Simulation summary

formula  space group  case  theory  remark  result  experimental value
MgTiZrPd  Cmm2  -  DFT (PBEsol)  doubtful: it relaxed to a cell whose proportions differ from the given one's by over 8%  near-Fermi-level density of states (DOS, window half-width ≈ 0.4 eV) 0.698 states/eV per atom; maximum zone-centre phonon frequency ω$_{max}$ of the modelled cell 270.2 1/cm  -
In$_2$CoSr  Cmcm, no. 63  -  rev-vdW-DF2  -  near-Fermi-level density of states (DOS, window half-width ≈ 0.4 eV) 0.938 states/eV per atom  -
Pt2AlGa  P4/mmm  -  DFT (PBEsol)  -  near-Fermi-level density of states (DOS, window half-width ≈ 0.4 eV) 0.419 states/eV per atom; maximum zone-centre phonon frequency ω$_{max}$ of the modelled cell 255.3 1/cm  -
MgYB$_4$  P6/mmm, no. 191  superlattice with 2/2 periodicity  r2SCAN+SOC  -  near-Fermi-level density of states (DOS, window half-width ≈ 0.4 eV) 0.276 states/eV per atom  -
Sc$_4$Ba$_4$AsP$_3$  I4mm, no. 107  -  HISS  -  near-Fermi-level density of states (DOS, window half-width ≈ 0.4 eV) 0.468 states/eV per atom; ΔH$_{mix}$ relative to BaScAs (P4/nmm) and BaScP (P4/nmm) 1.622 meV/atom  -
GaRhLa  Amm2, no. 38  -  DFT (PBEsol)  -  near-Fermi-level density of states (DOS, window half-width ≈ 0.4 eV) 0.675 states/eV per atom; G$_{Hill}$ 28.46 GPa; E$_{Hill}$ 77.16 GPa; maximum zone-centre phonon frequency ω$_{max}$ of the modelled cell 233.0 1/cm; free-carrier plasma energy averaged over all directions 4.484 eV; mean ρ$_0$ × λ over crystal directions 12.28 10⁻¹⁶ Ω m²  -
Sn$_7$Ge$_4$Si  P3m1, no. 156  +2.4% biaxial strain parallel to (0001)  DFT (r2SCAN)  -  near-Fermi-level density of states (DOS, window half-width ≈ 0.4 eV) 0.099 states/eV per atom; strain energy 11.26 meV/atom; average in-plane stress (σ$_{xx}$ + σ$_{yy}$)/2 (tensile > 0) 2.438 GPa  -
SnHfNb2S8  P2/m  -  DFT-LDA  -  near-Fermi-level density of states (DOS, window half-width ≈ 0.4 eV) 0.449 states/eV per atom  -
magnesiocoulsonite (V$_2$MgO$_4$)  -  ε_[001] = -1.6%, uniaxial  DFT-LDA  not the ground state  near-Fermi-level density of states (DOS, window half-width ≈ 0.4 eV) 0.664 states/eV per atom; spin polarization around the Fermi energy 76.14 %; maximum site-projected spin moment 1.942 μB  V2MgO4 (Fd-3m): ordered moment = 0.47 μB (for V, the component along c, at a low temperature, by neutron diffraction, on a single crystal)
Ti2CoAl3  P4/mmm  -  DFT-LDA  -  near-Fermi-level density of states (DOS, window half-width ≈ 0.4 eV) 0.778 states/eV per atom  -
Ag$_3$ZnPt$_4$La$_2$  C222, no. 21  -  DFT (r2SCAN)  -  near-Fermi-level density of states (DOS, window half-width ≈ 0.4 eV) 0.369 states/eV per atom; maximum zone-centre phonon frequency ω$_{max}$ of the modelled cell 181.6 1/cm; ΔH$_{mix}$ relative to LaPt$_2$Zn$_2$ (I4/mmm) and LaPt$_2$Ag$_2$ (I4/mmm) 5.567 meV/atom  -
Al$_6$Ir$_4$NbTa  I4/mmm, no. 139  -  r2SCAN+rVV10  -  near-Fermi-level density of states (DOS, window half-width ≈ 0.4 eV) 0.232 states/eV per atom  -
InAl$_2$P$_3$  P6$_3$22, no. 182  ε$_{biax}$ = -3.6% in the (10$\bar{1}$0) plane, all other strains zero  DFT (r2SCAN)  -  near-Fermi-level density of states (DOS, window half-width ≈ 0.4 eV) 0.235 states/eV per atom; strain energy 37.59 meV/atom; average in-plane stress (σ$_{xx}$ + σ$_{yy}$)/2 (tensile > 0) -10.31 GPa  -
V$_2$W$_2$Ge$_3$Si$_5$  P4mm, no. 99  -  DFT-LDA  -  near-Fermi-level density of states (DOS, window half-width ≈ 0.4 eV) 0.324 states/eV per atom  -
AlB$_2$N$_2$P  P3m1, no. 156  -  HISS  -  near-Fermi-level density of states (DOS, window half-width ≈ 0.4 eV) 0.047 states/eV per atom  -
FeHfS$_2$  P$\bar{3}$1m, no. 162  -  DFT (r2SCAN)  not the ground state  near-Fermi-level density of states (DOS, window half-width ≈ 0.4 eV) 0.614 states/eV per atom; spin polarization around the Fermi energy -28.41 %; maximum zone-centre phonon frequency ω$_{max}$ of the modelled cell 380.2 1/cm; maximum site-projected spin moment 3.012 μB  -
InNiFeNb  Imm2, no. 44  -  r2SCAN+rVV10  -  near-Fermi-level density of states (DOS, window half-width ≈ 0.4 eV) 0.557 states/eV per atom; spin polarization around the Fermi energy -16.60 %; maximum site-projected spin moment 1.959 μB  -
Y$_2$PS  C2/m, no. 12  -  optB88-vdW  -  near-Fermi-level density of states (DOS, window half-width ≈ 0.4 eV) 0.339 states/eV per atom  -
Tl$_4$Hg$_3$CdCl$_4$  I$\bar{4}$2m, no. 121  -  vdW-DF3-opt1  -  near-Fermi-level density of states (DOS, window half-width ≈ 0.4 eV) 0.087 states/eV per atom  -
CoScHf  Ima2, no. 46  -  hybrid DFT (HSE06)  -  near-Fermi-level density of states (DOS, window half-width ≈ 0.4 eV) 0.773 states/eV per atom; maximum zone-centre phonon frequency ω$_{max}$ of the modelled cell 253.5 1/cm  -
In$_2$Sc$_4$Y$_2$PN  I4/mmm, no. 139  -  HISS  -  near-Fermi-level density of states (DOS, window half-width ≈ 0.4 eV) 0.443 states/eV per atom; G$_{Hill}$ 62.28 GPa; E$_{Hill}$ 151.6 GPa; maximum zone-centre phonon frequency ω$_{max}$ of the modelled cell 469.5 1/cm; Voigt-Reuss-Hill Poisson ratio ν$_{VRH}$ 0.217; v$_L$ (polycrystal) 5.983 km s⁻¹  -
SrAgAuAl3  P63/mmc  -  MS-PBEl  -  near-Fermi-level density of states (DOS, window half-width ≈ 0.4 eV) 0.311 states/eV per atom; ΔH$_{mix}$ relative to SrAg$_2$Al$_3$ (P6/mmm) and SrAu$_2$Al$_3$ (P6/mmm) 0.762 meV/atom  -
Ag$_3$Sb  Pmmn, no. 59  -  DFT (r2SCAN)  -  near-Fermi-level density of states (DOS, window half-width ≈ 0.4 eV) 0.202 states/eV per atom  -
Li$_2$NaSe$_9$  Imm2, no. 44  -  MS1  -  near-Fermi-level density of states (DOS, window half-width ≈ 0.4 eV) 0.278 states/eV per atom  -
Al$_4$Co$_6$NbTa  I4/mmm, no. 139  -2.25% biaxial strain parallel to (001)  mBEEF  -  near-Fermi-level density of states (DOS, window half-width ≈ 0.4 eV) 0.433 states/eV per atom  -
Ir$_3$ScB$_2$  P6/mmm, no. 191  -  hybrid DFT (HSE06)  -  near-Fermi-level density of states (DOS, window half-width ≈ 0.4 eV) 0.172 states/eV per atom  -
V$_3$Zr$_3$C$_2$N$_4$  P3m1, no. 156  -  N12  -  near-Fermi-level density of states (DOS, window half-width ≈ 0.4 eV) 0.538 states/eV per atom  -
CdSi  Cmcm, no. 63  -  r2SCAN-L  -  near-Fermi-level density of states (DOS, window half-width ≈ 0.4 eV) 0.320 states/eV per atom  -
InCoO$_4$  P2$_1$/c, no. 14  lattice fixed to that of IrInO$_4$  DFT (r2SCAN)  -  near-Fermi-level density of states (DOS, window half-width ≈ 0.4 eV) 0.378 states/eV per atom; spin polarization around the Fermi energy -84.00 %; maximum site-projected spin moment 1.049 μB  -
Ta2VC3  P4/nmm  -  r2SCAN+SOC  -  near-Fermi-level density of states (DOS, window half-width ≈ 0.4 eV) 0.406 states/eV per atom  -
Zn$_6$Cu$_2$Ag$_2$LuLa  Imm2, no. 44  +0.8% biaxial strain parallel to (010)  SOGGA11  -  near-Fermi-level density of states (DOS, window half-width ≈ 0.4 eV) 0.483 states/eV per atom  -
ZrTa3Si3GeTe4  Cm  -  HSE12s  -  near-Fermi-level density of states (DOS, window half-width ≈ 0.4 eV) 0.318 states/eV per atom  -